Computed values

Task: estimate the DFT (PBEsol) result for Ti5Hg3B4CN (space group P3m1).
Answer: crystal density 8.83 g/cc, E_compound − E_competing phases 30 meV/atom and DOS at the Fermi level 0.38 per eV per atom

Task: estimate the HSE06 hybrid DFT result for Be4Se3S (space group P-43m).
Answer: magnetization M 0.00 μB per atom

Q: What does HSE06 hybrid DFT give for GeO2 (germanium dioxide) (space group I-43m)?
A: The cell volume per atom is 20.6 Å³ per atom.
Experiment gives GeO2 (P42/mnm) a volume of 9.26 Å³/atom (diffraction).

Task: estimate the r2SCAN meta-GGA result for Ni7Ir2Al8Si2 (space group R-3m).
Answer: crystal density 7.48 g/cc, E_compound − E_competing phases 40 meV/atom, cohesive energy per atom 5.14 eV atom⁻¹ and DOS at the Fermi level 0.32 per eV per atom